Within SevenNet-0 (machine-learned potential), a sheet of In6WSSe4 (remark: doubtful: it includes the strain energy of another functional's geometry) is found to have a formation energy of -0.1 eV/atom.

Experiment gives WO3 (P21/c) a band gap of 2.8 eV (n-type). WO3 [P-421m] (+0.5% uniaxial strain along [110]) was studied in DFT-PBEsol, where its computed band gap equals 1.2 eV.

Si3C2 [R3m] was studied in GFN1-xTB (tight binding), where its volume equals 13 Å³/atom.

HgMnSi [F-43m] was studied in DFT-PBEsol (remark: not the ground state), where its density of states within about 0.2 eV of the Fermi level equals 0.480 states/eV per atom, its mean Fermi velocity equals 5.396 10⁵ m/s, its spin polarisation near the Fermi level equals -36.53 % and its largest spin moment on one atom equals 3.969 μB.

Within DFT-PBEsol, Ta3Nb4C7 [C2/m] is found to have a density of 10.78 g/cm³, a mean distance to the nearest neighbour of 2.215 Å, a lattice constant a of 13.71 Å, a lattice constant b of 3.145 Å, a lattice constant c of 7.702 Å and a β of the conventional cell of 112.1 °.

In the lab, Rh (Fm-3m) shows a bulk modulus of 267 GPa (fcc, 300 K). Within DFT-PBE, Rh is found to have a bulk modulus of 259 GPa.

Within DFT-r2SCAN, FePtPdNi [Pmmm] (remark: doubtful: it includes the strain energy of another functional's geometry) is found to have a formation energy of -0.2 eV/atom.

Sr2FeTaO6 [P4/mmm] was studied in DFT-r2SCAN, where its density equals 6.637 g/cm³, its mean distance to the nearest neighbour equals 2.108 Å, its lattice constant a equals 3.961 Å, its lattice constant c equals 8.100 Å and its mean distance from the Ta site to its 6 nearest neighbours equals 1.973 Å.

Within DFT-PBEsol, Nb4AlSiC2 [Pm] (at 20 GPa) is found to have a computed band gap of 0.0 eV.

Within DFT-HSE06, ScGaN2 [Imma] (remark: doubtful: it includes the strain energy of another functional's geometry) is found to have an energy relative to the P4/mmm order of -31.06 meV/atom.

PtCuAl2 [P3m1] was studied in SevenNet-0 (machine-learned potential), where its bulk modulus equals 119 GPa.

Within DFT-PBE, GeSiO4 [P2_1/c] is found to have a volume of 9 Å³/atom.

Si4GeSn3 [Cm] was studied in MACE-MPA-0 (machine-learned potential), where its volume equals 26 Å³/atom.

ZrTiVN3 [P3m1] was studied in DFT-PBEsol, where its volume equals 10 Å³/atom.

Within HSE06@PBE, cristobalite-type BPO4 [I-4] (+1.6% biaxial strain in the (001) plane, other dimensions held) is found to have a computed smallest direct gap of 9.407 eV.

Within MACE-MPA-0 (machine-learned potential), RuCoNi [I4mm] is found to have a shear modulus (Hill average) of 120.9 GPa, a Young's modulus (Hill average) of 308.0 GPa, an elastic constant C11 of 387.8 GPa, an elastic constant C12 of 123.4 GPa, an elastic constant C13 of 170.2 GPa and an elastic constant C33 of 340.4 GPa.

Within rev-vdW-DF2, 2H-MoTe2 [P6_3/mmc] (+0.75% biaxial strain in the (0001) plane) is found to have an electron effective mass of 0.51 m_e.

Ga2Al2PAs3 [P-4m2] was studied in DFT-PBEsol (remark: doubtful), where its mean electronic relative permittivity equals 11.12 and its long-wavelength refractive index (mean over directions) equals 3.335.

Within DFT-PBE, HfCoNiSi2 [I-4m2] (+3.6% biaxial strain in the (110) plane) is found to have a density of states within about 0.2 eV of the Fermi level of 0.647 states/eV per atom, a spin polarisation near the Fermi level of 1.05 % and a largest spin moment on one atom of 0.353 μB.

Within MACE-MPA-0 (machine-learned potential), WMoN2 [P3m1] is found to have a volume of 12 Å³/atom.

Li2TaNbO6 [R3] (-2% uniaxial strain along [0001]) was studied in PET-OMat-S (machine-learned potential), where its energy relative to the unstrained cell equals 2.670 meV/atom and its uniaxial stress, positive in tension equals -3.896 GPa.

As measured, AlP (F-43m) has a bulk modulus of 95 GPa. 2H-AlP was studied in MACE-MPA-0 (machine-learned potential), where its bulk modulus equals 92 GPa.

Within DFT-PBEsol, NaBiPI [R3m] (on the lattice of AgBiPI) (remark: without LO-TO splitting) is found to have a highest zone-center phonon of 273 cm-1.

In the lab, FeSb2S4 (Pnma) shows a = 11.401, b = 3.758, c = 14.148 Å (diffraction, on the paper's own axes) and a density of 4.64 g/cm³ (berthierite). berthierite (FeSb2S4) was studied in DFT-r2SCAN, where its lattice constant a equals 11.29 Å, its lattice constant b equals 3.644 Å, its lattice constant c equals 13.85 Å, its density equals 4.982 g/cm³, its mean distance to the nearest neighbour equals 2.365 Å and its shortest distance from Fe to its first shell of neighbours equals 2.252 Å.